Calculated properties

With DFT (PBEsol), we obtain for Al₂GaN₃ (P3̄m1) a calculated bandgap of 2.8 eV. In the lab, Al2GaN3 (alloy, P63mc) shows a band gap of 4.87 eV (film, optical transmittance and reflectance).

Calculations on Pt (Fm-3m) (at 20 GPa) with WC yield a DOS near E_F (about ±0.2 eV) of 1.643 states/eV per atom, a mean carrier speed at the Fermi energy of 4.664 10⁵ m/s, a ħω_p (directional average) of 9.368 eV and a directionally averaged resistivity–mean free path product of 3.319 10⁻¹⁶ Ω m². When Pt (Fm-3m) at ambient pressure is measured, the plasma energy is 6.6 eV (300 K, infrared Drude fit).

With DFT (r2SCAN), we obtain for TaNb₂ (I4/mmm) a ΔH_f of 0.0 eV/atom.

Calculations on MgCuBi (F4̄3m) (in the MgCuSn lattice) with DFT (LDA) (remark: without LO-TO splitting) yield a maximum zone-center phonon frequency (no LO-TO splitting) of 238 cm⁻¹.

With DFT (PBEsol), we obtain for MgBe₇ (P6̄m2) a mass density of 1.895 g/cc, an average distance from each atom to its closest neighbor of 2.274 Å, an a of 4.883 Å, a unit-cell edge length c of 3.708 Å, an average distance from Be to its 12 nearest neighbors of 2.381 Å and an average distance from Mg to its 12 nearest neighbors of 2.430 Å.

With DFT (PBEsol), we obtain for BaMg₂P₂ (P3̄m1) an electron effective mass of 0.38 m_0.

Calculations on rock-salt hafnium carbide (Fm3̄m) with DFT (PBE) yield a volume of 13 Å^3/atom.

Calculations on MgHgS₂ (P4̄m2) ((001)-plane biaxial strain: -2%) with DFT (PBEsol) yield a calculated bandgap of 1.1 eV.